Simulation summary

## L10 PtCo (P4/mmm)
PBEsol results
remark: not the ground state
density of electronic states g(E) within roughly 0.4 eV on either side of the Fermi level: 1.561 states/eV per atom
maximum spin magnetic moment on a single atom: 1.505 μB
magnetocrystalline anisotropy energy E$_{MCA}$ (positive favors an easy axis): -0.311 meV/atom
E$_{MCA}$/V (easy axis positive): -3.896 MJ/m³
atomic orbital magnetic moment (most magnetic element): 0.054 μB
lab value: ordered moment 1.7 μB (for Co, on a powder), magnetic anisotropy constant 4.9 MJ/m³

## ScMn$_{2}$Al$_{5}$ (I4/mmm), biaxial ε$_{∥}$ = +1.6%, (001) plane
SCAN results
density of electronic states g(E) within roughly 0.4 eV on either side of the Fermi level: 0.391 states/eV per atom
maximum spin magnetic moment on a single atom: 3.219 μB

## Ta$_{5}$Al$_{3}$ (I4/mcm), lattice fixed to that of Ta$_{5}$Ga$_{3}$
PBEsol results
remark: doubtful: the average over energy may be far from the value at the Fermi level itself, and can even change the other way
density of electronic states g(E) within roughly 0.4 eV on either side of the Fermi level: 0.663 states/eV per atom

## Ta$_{4}$CO$_{2}$N (P4/mmm)
mTASK results
density of electronic states g(E) within roughly 0.4 eV on either side of the Fermi level: 0.365 states/eV per atom

## Mo$_{2}$Re$_{2}$S$_{7}$Se (P3m1)
LDA results
density of electronic states g(E) within roughly 0.4 eV on either side of the Fermi level: 0.524 states/eV per atom

## Mo$_{2}$Ti$_{3}$Hf$_{2}$N$_{7}$ (R3m)
PBEsol results
density of electronic states g(E) within roughly 0.4 eV on either side of the Fermi level: 0.462 states/eV per atom

## Pt3Ni4 (Immm), spins alternating (010) planes
r2SCAN results
density of electronic states g(E) within roughly 0.4 eV on either side of the Fermi level: 1.138 states/eV per atom
maximum spin magnetic moment on a single atom: 0.893 μB
total energy relative to the FM-initialised calculation: 49.46 meV per Ni atom

## In$_{2}$B$_{2}$PSb$_{3}$ (R3m)
PBEsol results
density of electronic states g(E) within roughly 0.4 eV on either side of the Fermi level: 0.356 states/eV per atom